Calculations on Al4GaAs5 in Imm2 with GGA-PBEsol yield an ε_s of 12.2. With rVV10, we obtain for BiScSb2Se2Te4 in Pm ((010) biaxial strain, ε = +0.5%) a calculated direct band gap of 0.637 eV. Calculations on Ba2ScRuO6 in R-3m (on the lattice of Ba2LaRuO6) with r²SCAN yield a net magnetization of 0.30 Bohr magnetons per atom. With MACE-MPA-0 (machine-learned potential), we obtain for AlIn2Ga2N5 in R-3m (cell parameters taken from Sc2In2AlN5) a lowest optical-branch frequency at the BZ center (negative for an imaginary mode) of -151.1 1/cm. Calculations on Al6PAs2Sb3 in P3m1 ((0001) biaxial strain, ε = -0.75%) with M05 yield a calculated VBM–CBM gap of 1.62 eV. With r2SCAN+rVV10, we obtain for Sr3Fe2O5 in Immm (remark: doubtful: it includes the strain energy of another functional's geometry) an E_form of -2.43 eV/atom. With GGA-PBEsol, we obtain for Li2KCsSe2 in P4mm (remark: without LO-TO splitting) a top zone-centre optical mode of 360 1/cm. With HSE06+D3, we obtain for Y2O2BrI in P4mm (+4.5% [110]/[001] shear strain) a calculated VBM–CBM gap of 4.51 eV. With GGA-PBEsol, we obtain for ZnBa3O4 in R-3c a second-order elastic constant C33 of 105.0 GPa, a second-order elastic constant C44 of 32.36 GPa, a VRH Poisson's ratio of 0.311, a polycrystalline longitudinal sound velocity of 4.475 km/s, an aggregate shear-wave velocity V_S of 2.345 km/s and a Debye temperature (elastic) of 297.6 K. With TPSS, we obtain for PbSn3Si2 in Imm2 (+3.6% biaxial strain in (100), no Poisson relaxation) a calculated VBM–CBM gap of 0.00 eV. With PET-OMAD-S (machine-learned potential), we obtain for AgScTe2 in P-42_1m an E_form of -0.79 eV/atom. With DFT-LDA, we obtain for Sc4InN5 in I4/m a calculated direct band gap of 1.400 eV. Calculations on Ca2Cd3Se4Te in Cm with evGW@r2SCAN yield a calculated VBM–CBM gap of 1.58 eV. Calculations on Pd2CaGe2 in I4/mmm with PBEsol+DMFT yield a largest persistent d-electron local moment in the paramagnet of 0.018 Bohr magnetons, a largest equal-time local magnetic moment of any d shell of 0.712 Bohr magnetons and a quasiparticle mass renormalization of 1.012. With HSE, we obtain for MgCN2 in P6_3/mmc a calculated direct band gap of 5.389 eV. Calculations on ZnMg2N2 in I4/mmm ((100) biaxial strain, ε = -1.2%) with PBEsol on HSE06 bands + SOC yield a 300 K electron mobility averaged over x, y and z of 240.3 cm²/Vs, an electron mobility at 300 K averaged over directions in the strained plane of 218.5 cm²/Vs, a 300 K electron mobility, perpendicular to the plane of strain of 283.8 cm²/Vs, a directionally averaged hole mobility at 300 K of 38.03 cm²/Vs, an average hole mobility in the strained plane at 300 K of 56.13 cm²/Vs and a hole mobility perpendicular to the strained plane at 300 K of 1.821 cm²/Vs. Calculations on TiAu2Cs2S4 in C222 with TASK yield a harmonic average of the effective mass of holes over crystal directions of 0.656 m₀. Calculations on Cr2Ir in Cmcm with r2SCAN+rVV10+SOC yield a DOS within ~0.2 eV of E_F of 1.033 states/eV per atom. Calculations on HgLaSi in I4_1md with HSE yield a second-order elastic constant C33 of 170.8 GPa, a second-order elastic constant C44 of 51.42 GPa, a VRH Poisson's ratio of 0.233, a polycrystalline longitudinal sound velocity of 4.259 km/s, an aggregate shear-wave velocity V_S of 2.513 km/s and a Debye temperature (elastic) of 284.5 K. With HSE, we obtain for YScAg4 in C2/m (+1.5% biaxial strain in the (010) plane, other dimensions held) a DOS within ~0.2 eV of E_F of 0.349 states/eV per atom, an energy relative to the unstrained structure of 4.987 meV atom⁻¹ and an average in-plane normal stress (+ tensile, − compressive) of 2.529 GPa. With PET-MAD-S 1.6 (machine-learned potential), we obtain for SnZnCa in P6_3mc (remark: without LO-TO splitting) a top zone-centre optical mode of 218 1/cm. With SevenNet-l3i5 (machine-learned potential), we obtain for Hg3K6O in C2/m a G_H of 4.28 GPa, a Hill Young's modulus E_H of 11.31 GPa, a VRH Poisson's ratio of 0.322, a polycrystalline longitudinal sound velocity of 2.139 km/s, an aggregate shear-wave velocity V_S of 1.097 km/s and a Debye temperature (elastic) of 107.2 K. Calculations on ZnAu2GeSe4 in I-42m with PET-OMat-S (machine-learned potential) yield a cell volume per atom of 25.6 Å³/atom. With GGA-PBEsol, we obtain for TiTaNbIr in F-43m an electrical resistivity at 300 K of 15.8 μΩ·cm. With DFT-LDA, we obtain for CoTe5 in P2/m (under 1 GPa pressure) a cell volume per atom of 26.9 Å³/atom. With PET-OMat-S (machine-learned potential), we obtain for Ga4AlInN2As4 in P1 a G_H of 43.12 GPa, a Hill Young's modulus E_H of 108.1 GPa, a highest Γ-point phonon frequency of the simulation cell of 631.8 1/cm, a mixing energy relative to Ga2AlNAs2 and Ga2InNAs2 in the Cm structure of 5.747 meV atom⁻¹, a VRH Poisson's ratio of 0.254 and a polycrystalline longitudinal sound velocity of 4.992 km/s. With r²SCAN, we obtain for NbTl2FrSe3S in Cm an E_form of -0.94 eV/atom. Calculations on Al2Ir3Mo in P4/mmm with DFT-LDA yield a DOS within ~0.4 eV of E_F of 0.331 states/eV per atom. Calculations on Ag3ScLa2 in P4/mmm with mBEEF yield a DOS within ~0.2 eV of E_F of 0.785 states/eV per atom. Calculations on Cu2Sb-type AlMnGe in P4/nmm (under uniaxial strain of +1% in the [001] direction) with SevenNet-0 (machine-learned potential) yield a cell volume per atom of 15.1 Å³/atom. In experiments on unstrained AlMnGe (P4/nmm), the volume is 15.15 Å³/atom (diffraction). Calculations on SnPb4Se2Te3 in R3m ((0001) biaxial strain, ε = -1.5%) with MACE-MPA-0 (machine-learned potential) yield a lowest optical-branch frequency at the BZ center (negative for an imaginary mode) of 28.99 1/cm. Calculations on zincblende MgS with r2SCAN+D3(BJ) yield a ΔE relative to P42/mnm of -25.25 meV atom⁻¹.